C14 Laves phase MgZn2, compare: elements / GGA-PBE / equilibrium volume V0 (GGA-PBE) 16.68 A^3/atom / GGA-PBE formation energy E_form -0.141 eV atom⁻¹ [lab value: volume = 16.23 Å³/atom (diffraction), formation enthalpy = -32.7 kJ/mol (298 K, tin solution calorimetry)]
B2O3 in Cmcm / r2SCAN+rVV10 / modulus of rigidity 47.3 GPa / Young's modulus E 113 GPa [lab value: B2O3 (amorphous): Young's modulus = 17 GPa; B2O3 (amorphous, glass): shear modulus = 6.55 GPa (298 K)]
K2PdAs2 in Cmcm, orthorhombic / r2SCAN meta-GGA / atomic volume 28 A^3/atom
GeSi2O6 in I-42m / GGA-PBE / atomic volume 20 A^3/atom